## potassium azide (R-3m)
r2SCAN meta-GGA results
V/N: 20.3 A^3/atom
observed: KN3 (I4/mcm): volume 16.62 Å³/atom (diffraction)

## Be2Si2Bi3Sb (C2)
optPBE-vdW results
V/N: 27.4 A^3/atom

## Ta5Nb2 (R-3m)
PET-OMAD-S (machine-learned potential) results
V/N: 17.6 A^3/atom

## SrAg2S2 (P-3m1)
PET-OMAD-S (machine-learned potential) results
V/N: 21.3 A^3/atom

## KSrIrH6 (F-43m)
AM05+SOC results
V/N: 12.8 A^3/atom

## SrMg5Sb4 (P-3m1)
PET-OMAD-S (machine-learned potential) results
V/N: 27.6 A^3/atom

## copper germanium sulfide (Imm2)
CHGNet 0.3.0 (machine-learned potential) results
V/N: 18.8 A^3/atom

## ZnHg3Se2Te2 (Cmm2)
Stillinger-Weber (force field) results
V/N: 29.4 A^3/atom

## carbon oxysulfide (R3m), at a pressure of 4.5 GPa
r²SCAN+rVV10 results
V/N: 15.6 A^3/atom

## SrInO3 (Pm-3m)
SOGGA results
V/N: 14.1 A^3/atom

## IrIn2 (Fm-3m)
vdW-DF-C09 results
V/N: 21.5 A^3/atom

## Cu2NbAs2 (P-3m1)
HSE06 hybrid DFT results
V/N: 16.3 A^3/atom

## germyl chloride (Cmc2_1), at a pressure of 1.5 GPa
rev-vdW-DF2 results
V/N: 14.2 A^3/atom

## scheelite-type silver pertechnetate
PET-OMAD-S (machine-learned potential) results
V/N: 13.1 A^3/atom
observed: volume 13.84 Å³/atom (100 K, diffraction)

## Zn4S3Te (P-4m2)
Stillinger-Weber (force field) results
V/N: 22.1 A^3/atom

## Sc3NiGa3Ge2 (P-62m)
BEEF-vdW results
V/N: 17.3 A^3/atom

## MgTl2SiSe4 (I-42m), biaxially strained by +1% in the (001) plane
HSE06 hybrid DFT results
V/N: 27.7 A^3/atom

## B2PSb (R3m)
PET-OMAD-S (machine-learned potential) results
V/N: 14.6 A^3/atom

## Cu3Y2AlO6 (C2/m)
r2SCAN meta-GGA results
V/N: 13.4 A^3/atom

## ordered Ge0.3Si0.7 (R3m)
GFN1-xTB (tight binding) results
V/N: 22.6 A^3/atom

## ordered PbS0.2Te0.8 (C2/m)
optB88-vdW results
V/N: 34.7 A^3/atom

## PbSnS2 (P4/mmm)
PET-OMAD-S (machine-learned potential) results
V/N: 24.7 A^3/atom

## NbMo (Pm-3m)
AM05 results
V/N: 16.3 A^3/atom

## CsNaHgSe2 (I-4m2)
HSE06 hybrid DFT results
V/N: 31.3 A^3/atom

## Ce6Ga2ON (Fm-3m)
GGA-PBEsol results
V/N: 21.4 A^3/atom

## SrNiGe (P4/nmm)
GGA-PBEsol results
V/N: 21.3 A^3/atom
observed: SrNiGe (Pnma): volume 22.71 Å³/atom (293 K, diffraction)

## IrNiSn4 (R-3m)
r²SCAN+rVV10 results
V/N: 20.5 A^3/atom

## Ti2NP (R3m)
GGA-PBEsol results
V/N: 11.8 A^3/atom

## CaClI (C2/m)
HSE06+D3 results
V/N: 35.9 A^3/atom

## SrHSBr (P63mc)
HSE06 hybrid DFT results
V/N: 30.1 A^3/atom

## β-B2O3 (Cmc21)
r2SCAN meta-GGA results
V/N: 7.4 A^3/atom
observed: B2O3 (P3121): volume 9.05 Å³/atom (diffraction)

## ilmenite-type ZnSnO3 (R-3)
GGA-PBEsol results
V/N: 11.4 A^3/atom